Calculated properties

Q: What does r2SCAN meta-GGA give for HgCdBeP3N7 (space group R3m)?
A: The atomic volume is 11.0 Å³/atom.

Q: What does r2SCAN meta-GGA give for Cs4Ni3IrO8 (space group Amm2)?
A: The atomic volume is 22.6 Å³/atom.

Q: What does r2SCAN meta-GGA give for LaPt2Si2 (space group P4/nmm)?
A: The atomic volume is 18.3 Å³/atom.

Task: estimate the r2SCAN meta-GGA result for NaZn4As3 (space group R3m).
Answer: atomic volume 20.5 Å³/atom
When NaZn4As3 (R-3m) is measured, the volume is 20.61 Å³/atom (200 K, diffraction).